DFT results

At the WC level, Sr substituting for Sc in half-Heusler ScPdSb (F-43m) (1 in 8) shows a calculated max. energy gap near E_F of 0.335 eV and a calculated energy separation between the highest filled and lowest empty states of 0.000 eV. When undoped ScPdSb (F-43m) is measured, the band gap is 0.23 eV.

According to rVV10, a neutral P vacancy in wurtzite BP (simulation box of 36 atoms) has a calculated max. energy gap near E_F of 0.453 eV and a calculated energy separation between the highest filled and lowest empty states of 0.000 eV. When undoped BP (F-43m) is measured, the band gap is 2.2 eV (powder, optical spectroscopy).

According to PBEsol0, InF3 (R-3c) has a calculated max. energy gap near E_F of 7.065 eV and a calculated energy separation between the highest filled and lowest empty states of 7.065 eV. When it is measured, the band gap is 8.2 eV.

According to PBE, TlScS2 (P6_3/mmc) (biaxially strained by +1% in the (0001) plane) has a calculated max. energy gap near E_F of 0.830 eV and a calculated energy separation between the highest filled and lowest empty states of 0.830 eV. In the lab, unstrained TlScS2 (P63/mmc) shows a band gap of 1.51 eV (optical).

According to HSE06@PBE, ordered ZnS0.6Se0.4 (Cm) has a calculated max. energy gap near E_F of 2.664 eV and a calculated energy separation between the highest filled and lowest empty states of 2.664 eV.

At the r²SCAN+D3(BJ) level, a neutral Se vacancy (3-fold site) in Sb6SSe4Te4 (Cm) (30-atom cell) shows a calculated max. energy gap near E_F of 0.631 eV and a calculated energy separation between the highest filled and lowest empty states of 0.631 eV.

According to HSE06@PBE, Ge on a lattice site in Si (1-in-54 replacement) has a calculated max. energy gap near E_F of 1.258 eV and a calculated energy separation between the highest filled and lowest empty states of 1.258 eV. When undoped Si (crystalline, Fd-3m) is measured, the band gap is 1.1 eV.

According to HSE06@PBE, a neutral Ga vacancy in wurtzite GaN (P63mc) (36-atom cell) has a calculated max. energy gap near E_F of 1.081 eV, a calculated energy separation between the highest filled and lowest empty states of 0.479 eV, a total magnetic moment per cell of 2.979 μ_B and a maximum site-projected spin moment of 0.238 μ_B. As measured, undoped GaN (wurtzite, P63mc) has a band gap of 3.39 eV (298 K).

At the MS2 level, a neutral As vacancy (site 1 of 4) in ordered GaP0.2As0.8 (Cm) (simulation box of 30 atoms) shows a calculated max. energy gap near E_F of 0.567 eV and a calculated energy separation between the highest filled and lowest empty states of 0.000 eV. In experiments on undoped GaP0.2As0.8 (alloy, F-43m), the band gap is 1.65 eV (300 K, direct, electroreflectance).

According to HSEsol, InGa2Al3N6 (Pm) has a calculated max. energy gap near E_F of 3.081 eV and a calculated energy separation between the highest filled and lowest empty states of 3.081 eV.

At the PBEsol+D3 level, a Cu dopant on a Zn site in Cd2ZnTe3 (I-4m2) (1-in-5 replacement) shows a calculated max. energy gap near E_F of 0.722 eV and a calculated energy separation between the highest filled and lowest empty states of 0.000 eV.

At the HSE06@PBE level, neutral antisite In on the Al sublattice in InAlO3 (R3c) (simulation box of 40 atoms) shows a calculated max. energy gap near E_F of 3.818 eV and a calculated energy separation between the highest filled and lowest empty states of 3.818 eV.